Calculated properties

HSE06@PBE gives the (10-10) surface of AlGa5N6 (space group P31m) (9.6 Å film) a calculated E$_{gap}$ of 3.15 eV.
DFT (PBEsol) gives the (11-20) surface of PdNiSi4 (space group R-3m) (3.9 Å film) a D(E) averaged from about 0.2 eV below to about 0.2 eV above E$_{F}$ of 0.374 states/eV per atom.
PET-OMAD-S (machine-learned potential) gives the neutral point defect $\mathrm{N_{i}}$ in trigonal SrAl$_{2}$Si$_{2}$ (space group P$\bar{3}$m1, no. 164) (45-atom host supercell, chemical potentials taken from the elemental phases) an energy of formation of -0.25 eV.
DFT (LDA) predicts that the point defect $\mathrm{Cl_{O}}$ (site 3 of 4) in orthorhombic Mg$_{3}$ZnO$_{4}$ (space group Pmm2, no. 25) (1-in-16 replacement) has a calculated largest energy gap near the Fermi level of 1.847 eV and a calculated highest occupied to lowest unoccupied eigenvalue gap of 0.000 eV.
DFT (PBE) gives the neutral point defect $\mathrm{H_{i}}$ in tetragonal HfTiO$_{4}$ (space group P$\bar{4}$2$_{1}$m, no. 113) (cell size N$_{atoms}$ = 24) a max. displacement of host atoms of 0.254 Å.
HSE06@PBE gives a two-dimensional crystal of monoclinic ZnPS$_{3}$ (space group C2/m, no. 12) (layer count 1) a calculated E$_{gap}$ of 3.38 eV. In experiments on bulk ZnPS3 (C2/m), the band gap is 3.4 eV.
DFT (PBE) predicts that a (11$\bar{2}$0)-oriented surface of rhombohedral ScAlO$_{3}$ (space group R3c, no. 161) (7.7 Å thick film) has an IP of 6.60 eV.
DFT (r2SCAN) gives the point defect $\mathrm{Bi_{Si}}$ (site 4 of 4) in trigonal TiSiC$_{2}$ (space group P3m1, no. 156) (1-in-12 replacement) a substitution energy of 3.87 eV.
DFT (PBE) predicts that a (10$\bar{1}$0)-oriented surface of delafossite InCuO$_{2}$ (4.8 Å thick film) has a workfunction of 5.53 eV.
DFT (LDA) gives the point defect $\mathrm{C_{N}}$ in hexagonal HfZrN$_{2}$ (space group P$\bar{6}$m2, no. 187) (25% C substitution) a D(E) averaged from about 0.4 eV below to about 0.4 eV above E$_{F}$ of 0.255 states/eV per atom.
r²SCAN+SOC predicts that cubic LiRuZn$_{2}$ (space group Fm$\bar{3}$m, no. 225) has a D(E) averaged from about 0.4 eV below to about 0.4 eV above E$_{F}$ of 0.469 states/eV per atom.
DFT (PBEsol) gives Mg4SnSi3N8 (space group P3m1) a bulk modulus K of 146 GPa.
DFT (LDA) predicts that a (001)-oriented surface of rock-salt ZrN (space group Fm$\bar{3}$m, no. 225) (11.5 Å thick film) has a D(E) averaged from about 0.2 eV below to about 0.2 eV above E$_{F}$ of 0.352 states/eV per atom.
rSCAN predicts that ScAlSe3 (space group P3m1) (remark: doubtful: it includes the strain energy of another functional's geometry) has a formation enthalpy of -1.48 eV atom⁻¹.
hybrid DFT (HSE06) predicts that a (11$\bar{2}$0)-oriented surface of trigonal Li$_{2}$ClBr (space group P3m1, no. 156) (12.0 Å thick film) has a calculated E$_{gap}$ of 6.50 eV.
r²SCAN+rVV10 gives the (100) surface of AuIn4 (space group C2/m) (6.1 Å film) a workfunction of 4.04 eV.
DFT (PBEsol) gives the neutral point defect $\mathrm{V_{Ir}}$ (6-fold site) in cubic Sc$_{4}$Ir$_{7}$Si$_{6}$ (space group Im$\bar{3}$m, no. 229) (cell size N$_{atoms}$ = 34) a D(E) averaged from about 0.4 eV below to about 0.4 eV above E$_{F}$ of 0.477 states/eV per atom.
DFT (LDA) predicts that a (010)-oriented surface of orthorhombic PtSi (5.4 Å thick film) has a workfunction of 5.05 eV. Experimentally, PtSi (Pnma) has a work function of 4.97 eV.
DFT (PBE) gives monoclinic Ni$_{2}$GeSi (space group P2$_{1}$/m, no. 11) (remark: doubtful: it includes the strain energy of another functional's geometry) a formation enthalpy of -0.39 eV atom⁻¹.
DFT (PBEsol) predicts that a neutral P vacancy in CuPt-ordered Ga2PAs (space group R3m) (28-atom cell) has a mean outward NN displacement Δr around the defect of -0.219 Å and a max. displacement of host atoms of 0.725 Å.
HSEsol predicts that monoclinic In$_{4}$ScAlN$_{6}$ (space group Cm, no. 8) (remark: doubtful: it includes the strain energy of another functional's geometry) has an In$_{2}$AlN$_{3}$–In$_{2}$ScN$_{3}$ mixing energy (Cmc21 endmembers as reference) of 12.70 meV/atom.
DFT (r2SCAN) predicts that the point defect $\mathrm{N_{O}}$ (4-fold site) in orthorhombic HfO$_{2}$ (space group Pbca, no. 61) (1-in-32 replacement) has a lattice parameter along the a axis of 5.179 Å, a b lattice parameter of 5.311 Å, a lattice constant c of 10.11 Å, an average bond length at the dopant site (4 nearest neighbors) of 2.212 Å and a volumetric strain based on volume per atom of 0.322 %.
PW91 predicts that orthorhombic BaSr$_{2}$Zr$_{2}$SnO$_{9}$ (space group Cmmm, no. 65) (remark: doubtful: it includes the strain energy of another functional's geometry) has a Ba$_{3}$Zr$_{2}$SnO$_{9}$–Sr$_{3}$Zr$_{2}$SnO$_{9}$ mixing energy (Cmmm endmembers as reference) of 0.930 meV/atom.
DFT (LDA) gives a sheet of α-GeSe (space group Pnma) (3 layers) an IP of 4.75 eV. When GeSe (orthorhombic layered, Pnma) is measured, the ionisation energy is 5.48 eV (XPS).